Calculated properties

According to r²SCAN0, orthorhombic GeHfO<sub>4</sub> [Cmmm] has a calculated band gap of 4.35 eV.
At the HSE06@PBE level, a two-dimensional structure of molybdenum trichloride (MoCl<sub>3</sub>) (+2.4% biaxial strain in its plane) shows a magnetic moment of 0.00 μB/atom.
At the GGA-PBE level, a two-dimensional structure of SnPbSSe (+0.75% biaxial strain in its plane) shows an electron effective mass of 0.14 m_e.
According to PET-OMat-S (machine-learned potential), VGeSi [I4mm] (remark: without LO-TO splitting) has a highest zone-center phonon of 310 cm-1.
At the AM05 level, cubic tin(II) sulfide (SnS) [Fm-3m] (on the lattice of PbS) shows a calculated band gap of 0.00 eV. Experimentally, unstrained SnS (Pnma) has a band gap of 1.01 eV (powder, diffuse reflectance spectroscopy).
According to rev-vdW-DF2, trigonal NbWSSe<sub>3</sub> [P3m1] has a formation energy of -0.80 eV/atom.
At the LDA level, tetragonal CuSn<sub>3</sub>O<sub>4</sub> [P4mm] shows a formation energy of -1.35 eV/atom.
According to SevenNet-l3i5 (machine-learned potential), cubic MnPtNi<sub>6</sub> [Fm-3m] (+0.75% uniaxial strain along [001]) has a volume of 11.6 Å³/atom.
According to PBE0@PBE, GaAl5As6 [Pmm2] has a calculated smallest direct gap of 2.700 eV.
At the GGA-PBE level, tetragonal K2SnCl6 [P4/mnc] (+3% uniaxial strain along [001]) shows a volume of 30.4 Å³/atom. As measured, unstrained K2SnCl6 (P4/mnc) has a volume of 27.61 Å³/atom (diffraction).
At the GGA-PBE level, cubic K<sub>2</sub>CuBiBr<sub>6</sub> [Fm-3m] shows an electron effective mass of 0.28 m_e.
According to r²SCAN, β-quartz-type beryllium fluoride has a volume of 12.4 Å³/atom. Experimentally, BeF2 (P6222) has a volume of 12.43 Å³/atom (diffraction).
At the GGA-PBEsol level, hexagonal-diamond germanium [P6<sub>3</sub>/mmc] (+1% uniaxial strain along [11-20]) shows a volume of 23.1 Å³/atom. In the lab, unstrained Ge (Fd-3m) shows a volume of 22.64 Å³/atom (298 K, diffraction).
According to MACE-MPA-0 (machine-learned potential), hexagonal cesium copper tribromide (CsCuBr<sub>3</sub>) [P6<sub>3</sub>/mmc] has a formation energy of -1.04 eV/atom.
According to r²SCAN+rVV10, tetragonal nickel(II) selenide (NiSe) [P4/nmm] has a density of states within about 0.2 eV of the Fermi level of 1.284 states/eV per atom and a mean Fermi velocity of 2.938 10⁵ m/s.
At the GGA-PBE level, InAl2P3 [Imm2] (remark: doubtful: it includes the strain energy of another functional's geometry) shows a formation energy of -0.50 eV/atom.
According to rev-vdW-DF2, hexagonal molybdenum diboride (MoB<sub>2</sub>) [P6<sub>3</sub>/mmc] has a density of states within about 0.2 eV of the Fermi level of 0.217 states/eV per atom.
At the LDA level, orthorhombic CoNiSi<sub>2</sub> [Pmn2<sub>1</sub>] (remark: doubtful: it includes the strain energy of another functional's geometry) shows a formation energy of -0.64 eV/atom.
According to MACE-MPA-0+D3(BJ) (machine-learned potential), Mo2Se3Te [P3m1] (-1% uniaxial strain along [11-20]) has an energy relative to the unstrained cell of 0.925 meV/atom and a uniaxial stress, positive in tension of -1.414 GPa.
According to CHGNet 0.3.0+D3(BJ) (machine-learned potential), hexagonal tungsten disulphide (WS<sub>2</sub>) [P6<sub>3</sub>/mmc] (-1% biaxial strain in the (0001) plane) has an energy relative to the unstrained cell of 3.119 meV/atom and a mean in-plane stress, positive in tension of -2.591 GPa.
According to r²SCAN, Nb3VC2N2 [R3m] has a density of 7.556 g/cm³, a mean distance to the nearest neighbour of 2.170 Å, a lattice constant a of 3.097 Å, a lattice constant c of 30.29 Å and a mean distance from the Nb site to its 6 nearest neighbours of 2.208 Å.
According to r²SCAN, orthorhombic KBa<sub>2</sub>Ni<sub>3</sub>O<sub>6</sub> [Fmmm] has a largest spin moment on one atom of 0.380 μB.
At the GGA-PBE level, tetragonal Ba<sub>2</sub>ZrSnO<sub>6</sub> [P4/mmm] shows an electron effective mass of 0.28 m_e.
At the PBE+D3(BJ) level, trigonal PtSSe [P3m1] (-2% uniaxial strain along [1-100]) shows a lattice constant a of 3.627 Å, a lattice constant c of 19.07 Å, a density of 9.239 g/cm³, a mean distance to the nearest neighbour of 2.441 Å, a shortest distance from S to its first shell of neighbours of 2.400 Å and a longest distance from S to its first shell of neighbours of 2.428 Å.
According to r²SCAN, orthorhombic Ga<sub>4</sub>As<sub>3</sub>Bi [Pmm2] (-0.75% biaxial strain in the (001) plane) has a lattice constant a of 4.089 Å, a lattice constant b of 8.198 Å, a lattice constant c of 5.873 Å, a density of 6.010 g/cm³, a mean distance to the nearest neighbour of 2.485 Å and a shortest distance from As to its first shell of neighbours of 2.440 Å.
According to GGA-PBE, InBiO4 [Cmcm] (remark: doubtful) has a density of states within about 0.4 eV of the Fermi level of 0.114 states/eV per atom.
At the BLYP level, tetragonal YPd<sub>2</sub>Si<sub>2</sub> [I4/mmm] (on the lattice of YNi2Si2) shows a density of states within about 0.2 eV of the Fermi level of 0.402 states/eV per atom.
At the PBE+U level, LaMnSi2O7 [Cmme] shows a lattice constant a of 8.101 Å, a lattice constant b of 14.09 Å and a lattice constant c of 4.571 Å.
At the GGA-PBE level, tetragonal NaAuCl<sub>2</sub> [P4/mmm] shows a formation energy of -0.84 eV/atom.
At the GGA-PBE level, hexagonal TiGe [P6<sub>3</sub>mc] (on the lattice of SnGe) shows an elastic constant C11 of 39.79 GPa, an elastic constant C12 of 22.45 GPa, an elastic constant C13 of 22.83 GPa, an elastic constant C33 of 16.47 GPa and an elastic constant C44 of 10.83 GPa.
According to LDA, CsMn2P2 [I4/mmm] (+1.6% biaxial strain in the (001) plane, other dimensions held) has a density of states within about 0.2 eV of the Fermi level of 0.648 states/eV per atom, a spin polarisation near the Fermi level of -70.05 %, a largest spin moment on one atom of 1.943 μB, an energy relative to the unstrained cell of 5.387 meV/atom and a mean in-plane stress, positive in tension of 2.404 GPa. As measured, CsMn2P2 (I4/mmm) has an ordered moment of 2.94 μB (for Mn, at 3.5 K, by neutron diffraction, on a powder).
According to GGA-PBEsol, zinc-blende ZnS [F-43m] (-2% uniaxial strain along [111]) (remark: without LO-TO splitting) has a highest zone-center phonon of 287 cm-1. When unstrained ZnS (F-43m) is measured, the highest zone-centre phonon is 277.5 cm⁻¹ (16 K, Raman scattering).